{"formula": "YAlN2", "sg": "P3m1", "xc": "LDA", "formation energy [eV/atom]": -1.59}
{"formula": "C49 TiSi2", "sg": "Cmcm", "xc": "LDA", "density of states within about 0.2 eV of the Fermi level [states/eV per atom]": 0.258, "energy relative to the Fddd structure [meV/atom]": -11.06}
{"formula": "wurtzite AlN", "sg": "P63mc", "case": "at 10 GPa", "xc": "AM05", "calculated band gap [eV]": 4.65, "expt.": "AlN (P63mc) at ambient pressure: band gap 6.02 eV (298 K, direct)"}
{"formula": "PdAuGaSb", "sg": "P3m1", "xc": "PBE", "density of states within about 0.2 eV of the Fermi level [states/eV per atom]": 0.354, "mean Fermi velocity [10⁵ m/s]": 8.067}
{"formula": "CdI2-type ZnH2O2", "xc": "r2SCAN+D3(BJ)", "mean electron effective mass [m_e]": 0.36}
{"formula": "L10 NbIr", "xc": "PBEsol", "elastic Debye temperature [K]": 371.8}
{"formula": "phi-AgIn2", "sg": "I4/mcm", "case": "under 4 GPa pressure", "xc": "PBEsol", "resistivity from phonons at 300 K (in the basal plane) [μΩ cm]": 7.801, "resistivity from phonons at 300 K (along c) [μΩ cm]": 8.541, "electron-phonon coupling constant λ": 0.517, "electrons' mean free path at 300 K [nm]": 12.08}
{"formula": "MoVC2", "sg": "R-3m", "xc": "LDA", "remark": "doubtful: it includes the strain energy of another functional's geometry", "formation energy [eV/atom]": -0.23}
{"formula": "B2 PdCu", "sg": "Pm-3m", "xc": "PET-OMat-S (machine-learned potential)", "volume [Å³/atom]": 13.6, "expt.": "volume 13.34 Å³/atom (diffraction)"}
{"formula": "rock-salt NaF", "xc": "r2SCAN+D4", "hole mass (harmonic mean over directions) [m_e]": 2.408}
{"formula": "fluorite CdF2", "sg": "Fm-3m", "case": "+0.8% biaxial strain in the (001) plane", "xc": "MS2", "energy relative to the unstrained cell [meV/atom]": 0.744, "mean in-plane stress, positive in tension [GPa]": 1.547}
{"formula": "Pb", "sg": "Im-3m", "xc": "r²SCAN", "volume [Å³/atom]": 30.7, "expt.": "Pb (Fm-3m): volume 30.33 Å³/atom (diffraction)"}
{"formula": "C", "sg": "Fd-3m", "case": "+1.6% axial strain in the [001] direction", "xc": "GFN1-xTB (tight binding)", "lowest optical phonon at the zone centre (negative if imaginary) [cm⁻¹]": 1303}
{"formula": "CdGeN2", "sg": "R-3m", "case": "on the lattice of ZnGeN2", "xc": "PBE+D3(BJ)", "hole mass (harmonic mean over directions) [m_e]": 0.552}
{"formula": "LiF", "case": "(111) plane strained biaxially by -0.5%", "xc": "PBE", "mean electron effective mass [m_e]": 0.84}
{"formula": "hexagonal NbB2", "case": "uniaxial strain ∥ [0001]: +1%, transverse dimensions constant", "xc": "rev-vdW-DF2", "density of states within about 0.2 eV of the Fermi level [states/eV per atom]": 0.356, "mean Fermi velocity [10⁵ m/s]": 8.080, "energy relative to the unstrained cell [meV/atom]": 1.275, "uniaxial stress, positive in tension [GPa]": 4.108}
{"formula": "ordered In0.5Ga0.5N", "sg": "P3m1", "case": "with the lattice vectors of InAlN2", "xc": "PET-OMAD-S (machine-learned potential)", "remark": "without LO-TO splitting", "highest zone-center phonon frequency [cm-1]": 676}
{"formula": "alpha-Ta", "case": "(001) plane strained biaxially by +3%", "xc": "PET-OMAD-S (machine-learned potential)", "volume [Å³/atom]": 18.0, "expt.": "unstrained Ta (Im-3m): volume 18.01 Å³/atom (diffraction)"}
{"formula": "Cu3La2AlO6", "sg": "C2/m", "xc": "HSE06", "calculated band gap [eV]": 3.26}
{"formula": "ordered In0.5Al0.5N", "sg": "P3m1", "case": "(0001) plane strained biaxially by -0.8%", "xc": "PBEsol", "volume [Å³/atom]": 12.8}
{"formula": "Ga2AlNAs2", "sg": "I-4m2", "xc": "PBEsol", "remark": "without LO-TO splitting", "highest zone-center phonon frequency [cm-1]": 456}
{"formula": "CdCo2Ge", "sg": "Fm-3m", "xc": "PET-OMat-S (machine-learned potential)", "formation energy [eV/atom]": 0.18}
{"formula": "LuN", "sg": "Fm-3m", "xc": "PBEsol", "density of states within about 0.2 eV of the Fermi level [states/eV per atom]": 0.045, "shear modulus (Hill average) [GPa]": 153.0, "Young's modulus (Hill average) [GPa]": 360.0, "elastic constant C11 [GPa]": 400.6, "elastic constant C12 [GPa]": 77.53, "elastic constant C44 [GPa]": 147.6}
{"formula": "delafossite CuAlO2", "sg": "R-3m", "case": "at 12 GPa", "xc": "PBEsol", "change in volume [%]": -5.925}